First-principles data

With vdW-DF2, we obtain for TiIr₃O₈ [P2/m] a calculated bandgap energy of 0.0 eV.
With r²SCAN, we obtain for Ba₂CdGeO₅ [Pmm2] (at 3 GPa) an a of 4.050 Å, a b of 8.342 Å, a length of lattice vector c of 4.341 Å, a ρ of 6.111 g/cm3, a ⟨dNN⟩ of 2.096 Å and a shortest O–neighbor distance in the first coordination shell of 1.730 Å.
Calculations on In₂Al₂P₃As [Pmm2] with WC yield a ΔEf of -0.4 eV/atom.
With PBEsol+D4, we obtain for lime (CaO) a static εr of 15. Experiment gives it a static permittivity of 12 (NaCl type).
Calculations on ordered RuGe₀.₅Si₀.₅ [P2₁] (-2.25% uniaxial strain along [010]) with LDA (remark: doubtful: the gap is so narrow that the bands may be crossed or inverted) yield a calculated bandgap energy of 0.1 eV. When unstrained RuGe0.5Si0.5 (alloy, P213) is measured, the band gap is 0.2 eV (electrical transport).
With GGA-PBEsol, we obtain for Ge₃As₄ [Fd3̄m] a cell volume per atom of 22 Å³/atom.
Calculations on TaN [I4₁md] (-1% biaxial strain in the (110) plane) with r²SCAN yield an a of 2.894 Å, a length of lattice vector c of 10.14 Å, a ρ of 15.25 g/cm3, a ⟨dNN⟩ of 2.193 Å, a shortest Ta–neighbor distance in the first coordination shell of 2.193 Å and a longest Ta–X distance (X = first-shell neighbor) of 2.238 Å. As measured, unstrained TaN (phase not stated) has a density of 14.4 g/cm³.
With GGA-PBE, we obtain for L12 ScPt₃ [Pm3̄m] a cell volume per atom of 16 Å³/atom. When it is measured, the volume is 15.45 Å³/atom (diffraction).
With LDA, we obtain for Pd₂NiCd [Pmm2] (spins ferromagnetic) a net spin moment of 0.1 μB per atom.
With PET-OMAD-S (machine-learned potential), we obtain for Au2InSnSb2 [R3m] (-1.5% uniaxial strain along [0001]) a cell volume per atom of 25 Å³/atom.
With PET-OMAD-S (machine-learned potential), we obtain for YSc₅N₆ [P2/m] a Voigt–Reuss–Hill shear modulus of 152.2 GPa and a Hill-averaged Young's modulus of 361.8 GPa.
With SevenNet-l3i5 (machine-learned potential), we obtain for Mg4GeSiO8 [P3m1] a ΔEf of -2.5 eV/atom.